Crystal, Space group, System, experimental value, Functional, Remark, Result
FeGa2, Fm-3m, -, -, PBEsol+DMFT, not the ground state, largest lasting magnetic moment of any d shell in the paramagnetic regime 0.964 μB; largest instantaneous d-shell magnetic moment 1.903 μB; mass enhancement factor 2.303
Ta6NiPt3, Amm2, biaxially strained by +0.75% in the (100) plane, -, PET-OMat-S (machine-learned potential), -, energy relative to the unstrained structure 2.201 meV per atom; mean in-plane stress (negative in compression) 2.762 GPa
Cu2MgI4, I-42m, -, -, MACE-MPA-0 (machine-learned potential), -, K_0 16 GPa
Nb3Co2Cu, P-3m1, +2% strain applied along the [11-20] axis, -, r²SCAN+rVV10, -, V/N 14 Å³ per atom
Heusler YAu2In, Fm-3m, -, volume 20.47 Å³/atom (diffraction), r²SCAN, -, V/N 21 Å³ per atom
Ge5C, P2_1, -, -, HSE06, -, electronic DOS in a window of about ±0.4 eV centered on the Fermi energy 0.144 states/eV per atom
ScTa5, Cmmm, -, -, PBEsol, -, K_0 164 GPa
quaternary Heusler MnCoNiSn, -, -, "saturation moment per atom 1.2 μB (5 K, magnetisation isotherm to 50 kOe)", MS-PBEl, -, net spin moment 1.5 μB/atom
TiNb2Ta2N5, P3m1, -, -, PET-OMAD-S (machine-learned potential), -, K_0 294 GPa
ZrTiAu, I4mm, -, -, HSE06, -, electronic DOS in a window of about ±0.2 eV centered on the Fermi energy 0.312 states/eV per atom; ⟨v_F⟩ 5.075 10⁵ m/s
laitakarite (Bi4Se3), R-3m, +3% biaxial strain in the (0001) plane, -, LDA, without LO-TO splitting, ω_max(Γ) 155 cm⁻¹
Hf2VC2, R-3m, -, -, PBEsol, without LO-TO splitting, ω_max(Γ) 651 cm⁻¹